Q: What does AM05 give for FeAg3F7 (Cmmm)?
A: The electronic DOS in a window of about ±0.4 eV centered on the Fermi energy is 0.559 states/eV per atom, the spin polarization ratio near the Fermi energy is 31.39 % and the maximum local spin moment is 3.992 μ_B.

Task: estimate the rVV10 result for orthorhombic C<sub>2</sub>H<sub>10</sub>N<sub>2</sub>Te<sub>5</sub> (P2<sub>1</sub>2<sub>1</sub>2).
Answer: electronic DOS in a window of about ±0.4 eV centered on the Fermi energy 0.167 states/eV per atom

Task: estimate the PBEsol result for monoclinic HfN<sub>2</sub>Zr (C2/m) (under biaxial strain of +1% in the (001) plane, other dimensions fixed).
Answer: electronic DOS in a window of about ±0.4 eV centered on the Fermi energy 0.315 states/eV per atom, E<sub>strain</sub> 4.407 meV per atom and average in-plane stress (σ<sub>xx</sub> + σ<sub>yy</sub>)/2 (tensile > 0) 6.243 GPa

Q: What does PBEsol give for trigonal Ca<sub>3</sub>CoNb<sub>2</sub>O<sub>9</sub> (P-3m1)?
A: The electronic DOS in a window of about ±0.4 eV centered on the Fermi energy is 0.244 states/eV per atom, the spin polarization ratio near the Fermi energy is -64.32 % and the maximum local spin moment is 2.567 μ_B.

Task: estimate the HISS result for orthorhombic AlAu<sub>4</sub>GaY<sub>6</sub> (Fmmm).
Answer: electronic DOS in a window of about ±0.4 eV centered on the Fermi energy 0.392 states/eV per atom

Q: What does rev-vdW-DF2 give for tetragonal CdO<sub>6</sub>Sn<sub>2</sub>Zn<sub>3</sub> (P4mm)?
A: The electronic DOS in a window of about ±0.4 eV centered on the Fermi energy is 0.049 states/eV per atom.

Q: What does PBEsol give for rhombohedral PoY (R-3m)?
A: The electronic DOS in a window of about ±0.4 eV centered on the Fermi energy is 0.669 states/eV per atom.

Q: What does r2SCAN give for rhombohedral CuGa<sub>4</sub>MnSe<sub>8</sub> (R3m)?
A: The electronic DOS in a window of about ±0.4 eV centered on the Fermi energy is 0.167 states/eV per atom, the spin polarization ratio near the Fermi energy is 78.50 % and the maximum local spin moment is 4.050 μ_B.

Task: estimate the r2SCAN+D3(BJ) result for trigonal Pt<sub>2</sub>Se<sub>5</sub>Te<sub>3</sub>Ti<sub>2</sub> (P3m1).
Answer: electronic DOS in a window of about ±0.4 eV centered on the Fermi energy 0.468 states/eV per atom

Task: estimate the v2-sregTM result for La4In5O13 (Pbam).
Answer: electronic DOS in a window of about ±0.4 eV centered on the Fermi energy 0.105 states/eV per atom

Task: estimate the TASK result for rhombohedral Al<sub>8</sub>CaY<sub>3</sub> (R3m) (biaxial ε<sub>∥</sub> = -3%, (0001) plane).
Answer: electronic DOS in a window of about ±0.4 eV centered on the Fermi energy 0.442 states/eV per atom

Task: estimate the MGGAC result for tetragonal NpSn<sub>3</sub> (P4/mmm) (under biaxial strain of +1.5% in the (100) plane, other dimensions fixed).
Answer: electronic DOS in a window of about ±0.4 eV centered on the Fermi energy 0.496 states/eV per atom and maximum local spin moment 3.828 μ_B
Measurements on unstrained NpSn3 (AuCu3 type, Pm-3m) find an ordered moment of 0.29 μB (for Np, from Mössbauer effect, not neutrons).

Task: estimate the MVS result for tetragonal CrN (I4/mmm) (biaxial ε<sub>∥</sub> = +2%, (110) plane).
Answer: electronic DOS in a window of about ±0.4 eV centered on the Fermi energy 0.199 states/eV per atom and maximum local spin moment 2.723 μ_B
When unstrained CrN (orthorhombic, Pnma) is measured, the ordered moment is 2.4 μB (for Cr).

Task: estimate the r2SCAN result for tetragonal CoHfScZn (P4mm) (collinear AFM, moments changing sign from one (100) plane to the next).
Answer: electronic DOS in a window of about ±0.4 eV centered on the Fermi energy 0.603 states/eV per atom

Task: estimate the r2SCAN result for trigonal Ni<sub>6</sub>PdSi<sub>4</sub> (P3m1) (using the PdNi<sub>6</sub>Ge<sub>4</sub> cell parameters).
Answer: electronic DOS in a window of about ±0.4 eV centered on the Fermi energy 0.536 states/eV per atom

Q: What does LDA give for tetragonal Cl<sub>2</sub>Fe<sub>2</sub>O<sub>4</sub>Sr<sub>3</sub> (I4/mmm)?
A: The electronic DOS in a window of about ±0.4 eV centered on the Fermi energy is 0.440 states/eV per atom, the spin polarization ratio near the Fermi energy is -71.44 % and the maximum local spin moment is 2.976 μ_B.
As measured, Cl2Fe2O4Sr3 (I4/mmm) has an ordered moment of 2.82 μB (for Fe).

Task: estimate the PBEsol result for monoclinic PbPd<sub>6</sub>SnZn<sub>4</sub> (C2/m) (using the Mg<sub>4</sub>Pd<sub>6</sub>SnPb cell parameters).
Answer: electronic DOS in a window of about ±0.4 eV centered on the Fermi energy 0.420 states/eV per atom

Q: What does HSE06 give for trigonal As<sub>6</sub>Hg<sub>6</sub>RaSr<sub>2</sub> (P-31m) (remark: doubtful)?
A: The electronic DOS in a window of about ±0.4 eV centered on the Fermi energy is 0.073 states/eV per atom.

Q: What does PBEsol give for tetragonal CrPt<sub>3</sub> (I4/mmm) (collinear AFM, moments changing sign from one (110) plane to the next)?
A: The electronic DOS in a window of about ±0.4 eV centered on the Fermi energy is 1.142 states/eV per atom, the maximum local spin moment is 2.573 μ_B and the energy relative to the FM-initialized state is 14.80 meV per Cr atom.
In experiments on CrPt3 (Pm-3m), the ordered moment is 2.88 μB (for Cr, polarized neutron diffraction).

Q: What does r2SCAN give for monoclinic Bi<sub>5</sub>GeS<sub>5</sub> (C2/m)?
A: The electronic DOS in a window of about ±0.4 eV centered on the Fermi energy is 0.370 states/eV per atom.

Q: What does SOGGA give for Pt5Cu2Al7 (Cmmm) (-0.8% biaxial strain in the (001) plane)?
A: The electronic DOS in a window of about ±0.4 eV centered on the Fermi energy is 0.239 states/eV per atom and the average in-plane stress (σ<sub>xx</sub> + σ<sub>yy</sub>)/2 (tensile > 0) is -1.565 GPa.

Task: estimate the PBEsol result for orthorhombic Co<sub>2</sub>GeNi<sub>2</sub>Sn (Pmc2<sub>1</sub>).
Answer: electronic DOS in a window of about ±0.4 eV centered on the Fermi energy 0.976 states/eV per atom, spin polarization ratio near the Fermi energy -21.81 % and maximum local spin moment 0.357 μ_B

Q: What does r2SCAN give for Ta8Ru3Zn (P4/mmm) (on the lattice of Zr8Ru3Zn)?
A: The electronic DOS in a window of about ±0.4 eV centered on the Fermi energy is 0.930 states/eV per atom, the elastic stiffness coefficient c<sub>11</sub> is 118.5 GPa, the elastic stiffness coefficient c<sub>12</sub> is 103.1 GPa, the elastic stiffness coefficient c<sub>13</sub> is 40.16 GPa, the elastic stiffness coefficient c<sub>33</sub> is -4.73 GPa and the elastic stiffness coefficient c<sub>44</sub> is 41.14 GPa.

Task: estimate the BLYP result for cubic Co<sub>4</sub>HfIn<sub>4</sub>Ni<sub>4</sub>Zr<sub>3</sub> (P-43m).
Answer: electronic DOS in a window of about ±0.4 eV centered on the Fermi energy 0.815 states/eV per atom, spin polarization ratio near the Fermi energy -11.08 % and maximum local spin moment 0.692 μ_B